Computed values

PBE+D3(BJ) run on monoclinic TiMoS₄ (P2/m, no. 10), (001) biaxial strain, ε∥ = +3%, ε⊥ = 0 finished: DOS within ~0.2 eV of EF = 0.632 states/eV per atom, E_strain = 16.40 meV per atom, mean in-plane normal stress in the tension-positive convention = 4.842 GPa
SevenNet-l3i5+D3(BJ) (machine-learned potential) run on hexagonal MoSSe (P6̄m2, no. 187), +0.5% [0001] uniaxial strain finished: lowest ω_opt(Γ) (< 0 if imaginary) = 15.86 1/cm
TPSS run on cubic stannic oxide (Fd3̄m, no. 227) finished: formation enthalpy = -1.2 eV atom⁻¹; vs measured: SnO2 (P42/mnm): formation enthalpy -577.6 kJ/mol (298 K)
WC run on tetragonal Sr₂HfZrO₆ (P4/mmm, no. 123), under an applied pressure of 20 GPa finished: calculated minimum direct band gap = 3.671 eV
DFT (PBEsol) run on monoclinic ZrWAl₆ (C2/m, no. 12), +2% (001) biaxial strain finished: DOS within ~0.2 eV of EF = 0.379 states/eV per atom, E_strain = 9.611 meV per atom, mean in-plane normal stress in the tension-positive convention = 4.530 GPa
r2SCAN meta-GGA run on orthorhombic FeCoPdNi (Pmmm, no. 47), -1.5% [010] uniaxial strain finished: DOS within ~0.2 eV of EF = 0.445 states/eV per atom, Fermi velocity averaged over the Fermi surface = 4.755 10⁵ m/s, electron spin polarization in an energy window around EF = -37.79 %, maximum local spin moment = 3.113 μ_B
PBE+U run on orthorhombic EuSmPt₂Ge₂ (Pmmn, no. 59) finished: cell volume per atom = 21 Å3/atom
HSE06@PBE run on trigonal Pt₂TlS₃ (P3̄m1, no. 164), -1.5% (0001) biaxial strain finished: calculated Eg = 1.8 eV
revPBE run on BiSbSTe2, sheet, -0.5% biaxial strain in its plane finished: ionization energy = 5.1 eV
DFT (PBEsol) run on B4 magnesia, -0.8% [11̄00] uniaxial strain finished: calculated Eg = 3.4 eV; vs measured: unstrained MgO (Fm-3m): band gap 7.8 eV (direct)
DFT-LDA run on trigonal Al₄Se₃S (P3m1, no. 156) finished: calculated minimum direct band gap = 2.012 eV
DFT-LDA run on rock-salt InSb (Fm-3m), +0.5% biaxial strain in the (001) plane finished: cell volume per atom = 27 Å3/atom; vs measured: unstrained InSb (F-43m): volume 33.85 Å³/atom (diffraction)
r2SCAN meta-GGA run on BaSrZr2O6 (Amm2), +2.4% uniaxial strain along [001], other dimensions held (remark: doubtful) finished: mh* (harmonic average over directions) = 1.420 m_0
r2SCAN+rVV10 run on Zn2TaNb3Ge4Sb2 (I4mm) (remark: doubtful: it includes the strain energy of another functional's geometry) finished: formation enthalpy = -0.1 eV atom⁻¹
DFT (PBE) run on orthorhombic Zr₃TiO₈ (Amm2, no. 38), -0.5% [100] uniaxial strain finished: E_strain = 0.141 meV per atom, uniaxial stress σ (positive in tension) = -0.692 GPa
DFT (PBEsol) run on rhombohedral Zn₂SnGeO₆ (R3, no. 146), -0.8% (101̄0) biaxial strain finished: E_strain = 1.548 meV per atom, mean in-plane normal stress in the tension-positive convention = -2.654 GPa
DFT (PBEsol) run on tetragonal InAgO (P4/mmm, no. 123) finished: lowest ω_opt(Γ) (< 0 if imaginary) = -81.27 1/cm
DFT (PBE) run on fcc lanthanum(III) hydride, ε = +1% along [110], all other strain components zero finished: E_strain = 0.519 meV per atom, uniaxial stress σ (positive in tension) = 1.548 GPa
DFT (PBE) run on PrAuSn (P63/mmc) finished: cell volume per atom = 26 Å3/atom
WC run on tetragonal titania (P4₂/nmc, no. 137) finished: cell volume per atom = 10 Å3/atom; vs measured: TiO2 (P42/mnm): volume 10.41 Å³/atom (diffraction)
DFT (PBE) run on ZnMn2Se4 (Fd-3m), +1.2% biaxial strain in the (001) plane finished: DOS within ~0.4 eV of EF = 0.437 states/eV per atom, electron spin polarization in an energy window around EF = 62.69 %, maximum local spin moment = 3.775 μ_B, E_strain = 0.838 meV per atom, mean in-plane normal stress in the tension-positive convention = 0.575 GPa
SevenNet-0+D3(BJ) (machine-learned potential) run on hexagonal WMoSe₄ (P6̄m2, no. 187), +3.6% (0001) biaxial strain finished: E_strain = 33.49 meV per atom, mean in-plane normal stress in the tension-positive convention = 7.167 GPa
DFT (PBEsol) run on InAlSb2 (Pmn21), -0.75% biaxial strain in the (100) plane finished: calculated Eg = 0.5 eV
DFT-LDA run on Cd3ZnTe4 (Cm) finished: cell volume per atom = 32 Å3/atom
DFT (PBEsol) run on cubic LiC (F4̄3m, no. 216) finished: formation enthalpy = 2.6 eV atom⁻¹; vs measured: Li2C2 (Immm): formation enthalpy -59.4 kJ/mol (give or take 0.022, at 298 K, from the heat of hydrolysis)
MACE-MPA-0+D3(BJ) (machine-learned potential) run on WMoS4, sheet, -0.5% biaxial strain in its plane (remark: without LO-TO splitting) finished: top zone-centre optical mode = 455 1/cm
MACE-MPA-0 (machine-learned potential) run on Chevrel-phase NaMo₆Se₈, +1% (101̄0) biaxial strain finished: E_strain = 0.931 meV per atom, mean in-plane normal stress in the tension-positive convention = 0.682 GPa
revTPSS run on hexagonal TaNb₂N₃ (P6̄m2, no. 187), +3% (0001) biaxial strain finished: DOS within ~0.2 eV of EF = 0.112 states/eV per atom, E_strain = 43.52 meV per atom, mean in-plane normal stress in the tension-positive convention = 20.24 GPa
revTPSS run on CdMgC2S6 (R-3), +1% biaxial strain in the (0001) plane, other dimensions held finished: mh* (harmonic average over directions) = 1.102 m_0
DFT-LDA run on trigonal GaVCGe (P3m1, no. 156), under an applied pressure of 3 GPa finished: calculated Eg = 0.0 eV
DFT (PBE) run on SnSe (F-43m) (remark: doubtful: so small a gap may close between the k-points) finished: calculated Eg = 0.0 eV; vs measured: SnSe (orthorhombic Pnma layered): band gap 0.83 eV (295 K, near-infrared absorption spectroscopy)
DFT (PBE) run on tetragonal Pb₃HfSn₂O₉ (P4/mmm, no. 123), under an applied pressure of 5 GPa finished: a = 4.102 Å, cell parameter along the c axis = 12.23 Å, theoretical density = 9.536 g cm⁻³, mean nearest-neighbour distance = 2.210 Å, shortest Sn–X distance (X in the first shell) = 2.028 Å, largest Sn–ligand distance in the first coordination shell = 2.051 Å